First-principles data

At the PBE level, Rb2Cs2PBr (space group R-3m) (remark: doubtful) shows a shear modulus (Hill average) of 3.85 GPa, a Young's modulus (Hill average) of 9.87 GPa, an elastic constant C11 of 15.46 GPa, an elastic constant C12 of 7.12 GPa, an elastic constant C13 of 4.91 GPa and an elastic constant C33 of 8.11 GPa.
At the MACE-MPA-0 (machine-learned potential) level, IrNi3Ge4 (space group P21/m, #11) shows a shear modulus (Hill average) of 53.52 GPa and a Young's modulus (Hill average) of 141.3 GPa.
At the MACE-MPA-0 (machine-learned potential) level, PbGeSeTe (space group R3m, #160) shows a shear modulus (Hill average) of 15.25 GPa, a Young's modulus (Hill average) of 39.19 GPa, an elastic constant C11 of 61.26 GPa, an elastic constant C12 of 20.09 GPa, an elastic constant C13 of 21.87 GPa and an elastic constant C33 of 34.12 GPa.
When Ge (Fd-3m) is measured, the shear modulus is 54.5 GPa (isotropic aggregate from single-crystal elastic constants), the Young's modulus is 133 GPa (single crystal, 298 K, whisker, along its axis) and the Knoop hardness is 7.65 GPa. When Ge (diamond, Fd-3m) is measured, the Poisson's ratio is 0.27 (300 K). According to r²SCAN+rVV10, 4H-Ge has a shear modulus (Hill average) of 54.41 GPa, a Young's modulus (Hill average) of 129.9 GPa, an energy relative to the P43212 structure of -149.2 meV/atom, a Poisson's ratio (Hill average) of 0.193 and a Vickers hardness (empirical estimate) of 8.215 GPa.
According to MACE-MPA-0 (machine-learned potential), FeNi7 (space group Fm-3m, #225) has a shear modulus (Hill average) of 96.43 GPa, a Young's modulus (Hill average) of 250.4 GPa, an elastic constant C11 of 286.4 GPa, an elastic constant C12 of 167.0 GPa, an elastic constant C44 of 133.0 GPa and a Poisson's ratio (Hill average) of 0.298.
According to PET-MAD-S 1.6+D3(BJ) (machine-learned potential), BiSbTe3 (space group R3m, #160) has a shear modulus (Hill average) of 16.02 GPa, a Young's modulus (Hill average) of 40.47 GPa, an elastic constant C11 of 56.76 GPa, an elastic constant C12 of 17.11 GPa, an elastic constant C13 of 19.09 GPa and an elastic constant C33 of 36.61 GPa.
According to MACE-MPA-0 (machine-learned potential), LiCaCu4 (space group Cmmm, #65) has a shear modulus (Hill average) of 28.42 GPa, a Young's modulus (Hill average) of 72.68 GPa, a Poisson's ratio (Hill average) of 0.279, a longitudinal speed of sound in a polycrystal of 4.232 km/s, a transverse speed of sound in a polycrystal of 2.344 km/s and an elastic Debye temperature of 307.8 K.
According to SevenNet-0 (machine-learned potential), Co3Cu (space group P-6m2, #187) has a shear modulus (Hill average) of 49.53 GPa, a Young's modulus (Hill average) of 135.5 GPa, an elastic constant C11 of 329.1 GPa, an elastic constant C12 of 182.5 GPa, an elastic constant C13 of 79.29 GPa and an elastic constant C33 of 250.9 GPa.
According to PET-OMat-S (machine-learned potential), ZnSiPAs (space group R3m, #160) has a shear modulus (Hill average) of 25.77 GPa, a Young's modulus (Hill average) of 68.62 GPa, an elastic constant C11 of 99.00 GPa, an elastic constant C12 of 66.21 GPa, an elastic constant C13 of 34.92 GPa and an elastic constant C33 of 140.4 GPa.
According to PET-MAD-S 1.6 (machine-learned potential), cubic Laves phase SrPt2 has a shear modulus (Hill average) of 63.92 GPa, a Young's modulus (Hill average) of 162.9 GPa, an elastic constant C11 of 191.3 GPa, an elastic constant C12 of 84.61 GPa, an elastic constant C44 of 72.13 GPa and a Poisson's ratio (Hill average) of 0.274.
At the PBEsol level, ordered Cd0.5Zn0.5Te (space group P3m1, #156) shows a shear modulus (Hill average) of 17.87 GPa, a Young's modulus (Hill average) of 47.38 GPa, an elastic constant C11 of 68.66 GPa, an elastic constant C12 of 34.42 GPa and an elastic constant C13 of 28.54 GPa.
At the LDA level, SrSnO3 (space group Pm-3m) (on the lattice of BaSnO3) shows a shear modulus (Hill average) of 88.35 GPa, a Young's modulus (Hill average) of 217.4 GPa, an elastic constant C11 of 264.4 GPa, an elastic constant C12 of 69.49 GPa and an elastic constant C44 of 82.76 GPa.
At the PET-MAD-S 1.6 (machine-learned potential) level, BaZn2CTe (space group P3m1) shows a shear modulus (Hill average) of 27.62 GPa, a Young's modulus (Hill average) of 71.22 GPa, an elastic constant C11 of 79.17 GPa, an elastic constant C12 of 41.44 GPa, an elastic constant C13 of 34.73 GPa and an elastic constant C33 of 136.0 GPa.
According to PET-OMat-S (machine-learned potential), Co2Cu3Al2 (space group R3m) has a shear modulus (Hill average) of 49.88 GPa, a Young's modulus (Hill average) of 133.0 GPa, an elastic constant C11 of 202.4 GPa, an elastic constant C12 of 108.1 GPa, an elastic constant C13 of 82.20 GPa and an elastic constant C33 of 249.2 GPa.
According to PBE+D3(BJ), As2SeTe2 (space group R3m, #160) has a shear modulus (Hill average) of 30.93 GPa, a Young's modulus (Hill average) of 77.33 GPa, an energy relative to the C2/m structure of -44.00 meV/atom and a Poisson's ratio (Hill average) of 0.250.
According to MACE-MPA-0 (machine-learned potential), V13Ni3 (space group P4/mmm, #123) has a shear modulus (Hill average) of 56.56 GPa, a Young's modulus (Hill average) of 154.9 GPa, an elastic constant C11 of 261.8 GPa, an elastic constant C12 of 162.9 GPa, an elastic constant C13 of 165.8 GPa and an elastic constant C33 of 261.5 GPa.
At the MACE-MPA-0 (machine-learned potential) level, Re3MoO12 (space group Im-3m, #229) shows a shear modulus (Hill average) of 109.2 GPa, a Young's modulus (Hill average) of 279.1 GPa, a Poisson's ratio (Hill average) of 0.278, a longitudinal speed of sound in a polycrystal of 7.466 km/s, a transverse speed of sound in a polycrystal of 4.141 km/s and an elastic Debye temperature of 572.5 K.
According to PET-OMat-S (machine-learned potential), CrTiMoN3 (space group P3m1) has a shear modulus (Hill average) of 89.99 GPa, a Young's modulus (Hill average) of 241.4 GPa, an elastic constant C11 of 386.4 GPa, an elastic constant C12 of 155.3 GPa, an elastic constant C13 of 212.1 GPa and an elastic constant C33 of 349.4 GPa.
According to PET-OMat-S (machine-learned potential), Mn3PtNi8 (space group P4/mmm, #123) has a shear modulus (Hill average) of 91.92 GPa, a Young's modulus (Hill average) of 233.4 GPa, an elastic constant C11 of 243.4 GPa, an elastic constant C12 of 130.8 GPa, an elastic constant C13 of 133.7 GPa and an elastic constant C33 of 236.6 GPa.
When WS2 (P63/mmc) is measured, the Young's modulus is 302.4 GPa (monolayer). At the rev-vdW-DF2 level, 3R-WS2 shows a shear modulus (Hill average) of 42.30 GPa, a Young's modulus (Hill average) of 102.5 GPa, an elastic constant C11 of 244.3 GPa, an elastic constant C12 of 54.68 GPa and an elastic constant C13 of 13.80 GPa.
At the SevenNet-0 (machine-learned potential) level, Cs4TlVP4 (space group I222, #23) shows a shear modulus (Hill average) of 4.89 GPa and a Young's modulus (Hill average) of 13.03 GPa.
According to LDA, Sn2PbSeTe2 (space group P3m1, #156) has a shear modulus (Hill average) of 27.86 GPa, a Young's modulus (Hill average) of 70.04 GPa, an elastic constant C11 of 93.99 GPa, an elastic constant C12 of 22.14 GPa, an elastic constant C13 of 34.75 GPa and an elastic constant C33 of 64.34 GPa.
At the PET-OMAD-S+D3(BJ) (machine-learned potential) level, As2STe2 (space group R3m, #160) shows a shear modulus (Hill average) of 21.60 GPa, a Young's modulus (Hill average) of 57.71 GPa, an elastic constant C11 of 88.50 GPa, an elastic constant C12 of 46.84 GPa, an elastic constant C13 of 50.80 GPa and an elastic constant C33 of 62.43 GPa.
According to SevenNet-0 (machine-learned potential), ordered Sc0.5In0.5N (space group P4/mmm, #123) has a shear modulus (Hill average) of 91.71 GPa, a Young's modulus (Hill average) of 236.1 GPa, an elastic constant C11 of 314.2 GPa, an elastic constant C12 of 94.52 GPa, an elastic constant C13 of 136.7 GPa and an elastic constant C33 of 299.1 GPa.